First-principles data

LDA predicts that zincblende ZnSe (F-43m) has an elastic constant C44 of 42.73 GPa, a Poisson's ratio (Voigt–Reuss–Hill average) of 0.311, a polycrystalline longitudinal sound velocity of 4.515 km/s, a polycrystalline transverse sound velocity of 2.362 km/s and a Debye temperature derived from elastic moduli of 282.4 K. Measurements on ZnSe (F-43m) find a C44 of 44 GPa (cubic, 293 K), a Poisson's ratio of 0.28 (sphalerite, CVD material), a longitudinal speed of sound of 4.37 km/s, a transverse speed of sound of 2.46 km/s and a Debye temperature of 273 K (from elastic constants, from measured elastic constants).

SevenNet-0 (machine-learned potential) gives Ag2InAu (P4/mmm) an elastic constant C44 of 8.76 GPa and a Poisson's ratio (Voigt–Reuss–Hill average) of 0.448.

PET-MAD-S 1.6 (machine-learned potential) predicts that TiNb2C3 (P-3m1) has an elastic constant C44 of 193.6 GPa, a Poisson's ratio (Voigt–Reuss–Hill average) of 0.223, a polycrystalline longitudinal sound velocity of 8.186 km/s, a polycrystalline transverse sound velocity of 4.888 km/s and a Debye temperature derived from elastic moduli of 725.9 K.

PBEsol gives half-Heusler MgNiBi (F-43m) an elastic constant C44 of 36.75 GPa, a Poisson's ratio (Voigt–Reuss–Hill average) of 0.280, a polycrystalline longitudinal sound velocity of 3.941 km/s, a polycrystalline transverse sound velocity of 2.177 km/s and a Debye temperature derived from elastic moduli of 267.6 K.

PET-OMat-S (machine-learned potential) predicts that ordered Nb0.5Ta0.5W (P4/mmm) has an elastic constant C44 of 52.18 GPa, a Poisson's ratio (Voigt–Reuss–Hill average) of 0.379, a polycrystalline longitudinal sound velocity of 4.477 km/s, a polycrystalline transverse sound velocity of 1.975 km/s and a Debye temperature derived from elastic moduli of 257.6 K.

PBEsol gives ordered Ge0.5Sn0.5S0.5Se0.5 (R3m) an elastic constant C44 of 40.37 GPa, a Poisson's ratio (Voigt–Reuss–Hill average) of 0.244, a polycrystalline longitudinal sound velocity of 4.035 km/s, a polycrystalline transverse sound velocity of 2.349 km/s and a Debye temperature derived from elastic moduli of 273.6 K.

PET-OMAD-S (machine-learned potential) predicts that In2S3 (R-3c) has an elastic constant C44 of 19.92 GPa, a Poisson's ratio (Voigt–Reuss–Hill average) of 0.357, a polycrystalline longitudinal sound velocity of 4.717 km/s, a polycrystalline transverse sound velocity of 2.222 km/s and a Debye temperature derived from elastic moduli of 265.8 K.

PET-OMAD-S (machine-learned potential) gives wurtzite AlN (P63mc) an elastic constant C44 of 104.1 GPa, a Poisson's ratio (Voigt–Reuss–Hill average) of 0.248, a polycrystalline longitudinal sound velocity of 10.36 km/s, a polycrystalline transverse sound velocity of 5.999 km/s and a Debye temperature derived from elastic moduli of 906.2 K. In experiments on AlN (P63mc), the C44 is 118 GPa, the Poisson's ratio is 0.237 (ceramic), the longitudinal speed of sound is 10127 m/s (wurtzite), the transverse speed of sound is 6.396 km/s (single crystal, average of measured single-crystal elastic constants) and the Debye temperature is 1150 K (wurtzite).

PET-OMAD-S (machine-learned potential) gives HfWVC3 (P3m1) an elastic constant C44 of 209.8 GPa, a Poisson's ratio (Voigt–Reuss–Hill average) of 0.245, a polycrystalline longitudinal sound velocity of 6.616 km/s, a polycrystalline transverse sound velocity of 3.843 km/s and a Debye temperature derived from elastic moduli of 582.6 K.

PET-OMAD-S (machine-learned potential) gives MoVC2 (R-3m) an elastic constant C44 of 181.6 GPa, a Poisson's ratio (Voigt–Reuss–Hill average) of 0.288, a polycrystalline longitudinal sound velocity of 8.238 km/s, a polycrystalline transverse sound velocity of 4.493 km/s and a Debye temperature derived from elastic moduli of 705.3 K.

PET-OMAD-S (machine-learned potential) gives BNO4 (I-4) an elastic constant C44 of 125.4 GPa, a Poisson's ratio (Voigt–Reuss–Hill average) of 0.165, a polycrystalline longitudinal sound velocity of 9.318 km/s, a polycrystalline transverse sound velocity of 5.904 km/s and a Debye temperature derived from elastic moduli of 963.3 K.

PET-OMAD-S (machine-learned potential) predicts that ordered Cd0.5Mg0.5Se (R3m) has an elastic constant C44 of 11.75 GPa, a Poisson's ratio (Voigt–Reuss–Hill average) of 0.377, a polycrystalline longitudinal sound velocity of 3.853 km/s, a polycrystalline transverse sound velocity of 1.712 km/s and a Debye temperature derived from elastic moduli of 191.4 K.

PBEsol gives zinc-blende AlP (F-43m) (at 8 GPa) an elastic constant C44 of 60.05 GPa, a Poisson's ratio (Voigt–Reuss–Hill average) of 0.333, a polycrystalline longitudinal sound velocity of 8.346 km/s, a polycrystalline transverse sound velocity of 4.176 km/s and a Debye temperature derived from elastic moduli of 523.7 K. As measured, AlP (F-43m) at ambient pressure has a Debye temperature of 687 K (300 K).

PET-OMAD-S (machine-learned potential) gives BaCd (R-3m) an elastic constant C44 of 11.50 GPa, a Poisson's ratio (Voigt–Reuss–Hill average) of 0.264, a polycrystalline longitudinal sound velocity of 2.649 km/s, a polycrystalline transverse sound velocity of 1.500 km/s and a Debye temperature derived from elastic moduli of 150.7 K.

r²SCAN gives IrAgCu2 (P4/mmm) an elastic constant C44 of 102.7 GPa, a Drude plasma energy ħω_p averaged over directions of 6.337 eV, an intraband plasma frequency ω_p (E ∥ ab) of 6.410 eV, a free-carrier plasma energy in the c direction of 6.189 eV, a ⟨ρλ⟩ (orientational average) of 7.744 10⁻¹⁶ Ω m² and a ρ_0λ within the basal plane of 7.726 10⁻¹⁶ Ω m².

SevenNet-0 (machine-learned potential) predicts that Mo3ZrN4 (P-6m2) has an elastic constant C44 of 58.79 GPa, a Poisson's ratio (Voigt–Reuss–Hill average) of 0.415, a polycrystalline longitudinal sound velocity of 6.599 km/s, a polycrystalline transverse sound velocity of 2.512 km/s and a Debye temperature derived from elastic moduli of 384.5 K.